* Cu$_{2}$PdLa (No. 160): DFT-PBEsol cell volume per atom 18.7 Å3/atom
* La2In2O2Se3S (Pmc21): r2SCAN+D3(BJ) (remark: without LO-TO splitting) maximum zone-center phonon frequency (no LO-TO splitting) 564 cm-1
* Bi$_{4}$TeSO$_{12}$ (No. 21): rMS-RPBEl ΔE$_{f}$ -0.99 eV/atom
* MgInAlO4 (Imma): r2SCAN+D3(BJ) m$_{e}$* 0.33 m_e
* NaK$_{2}$OBr (No. 123): GAM G$_{Hill}$ 15.14 GPa, aggregate Young's modulus Y (VRH) 37.05 GPa, elastic modulus C$_{11}$ 42.94 GPa, elastic modulus C$_{12}$ 9.16 GPa, elastic modulus C$_{13}$ 10.89 GPa
* PdCa$_{2}$ (No. 140): DFT-PBEsol room-temperature resistivity 13.5 micro-ohm cm
* GaAsSSe$_{3}$ (No. 1): DFT-r2SCAN (remark: without LO-TO splitting) maximum zone-center phonon frequency (no LO-TO splitting) 383 cm-1
* beta-Ga2O3 (C2/m): DFT-r2SCAN bulk modulus 184 GPa; vs experiment: bulk modulus 202 GPa (β)
* AlMo$_{2}$ZrN$_{4}$ (No. 156): DFT-PBEsol (remark: without LO-TO splitting) maximum zone-center phonon frequency (no LO-TO splitting) 778 cm-1
* 1T-Gd$_{2}$CCl$_{2}$ (No. 164): r2SCAN+D3(BJ) maximum atom-resolved spin moment 6.993 μB
* Ga$_{2}$Ir (No. 71): DFT-PBEsol cell volume per atom 14.2 Å3/atom; vs experiment: Ga2Ir (Cmcm): volume 15.32 Å³/atom (diffraction)
* Al$_{5}$Ga$_{2}$P$_{4}$Sb$_{3}$ (No. 160), +1.5% (11$\bar{2}$0) biaxial strain: DFT-HSE06 calculated direct band gap 0.385 eV, E(ε) − E(0) 5.107 meV/atom, average in-plane normal stress (+ tensile, − compressive) 2.245 GPa
* SnZn$_{2}$Ru$_{4}$Ge (No. 123): DFT-PBEsol room-temperature resistivity 17.6 micro-ohm cm
* InHgAt$_{4}$ (No. 82): PET-MAD-S 1.6 (machine-learned potential) (remark: doubtful: it relaxed to a cell whose proportions differ from the given one's by over 8%; without LO-TO splitting) maximum zone-center phonon frequency (no LO-TO splitting) 105 cm-1
* Cs2Pb2Br3Cl3 (Cm): vdW-DF-cx m$_{e}$* 0.68 m_e
* cadmium metatantalate (CdTa$_{2}$O$_{6}$) (No. 12): DFT-r2SCAN cell volume per atom 13.3 Å3/atom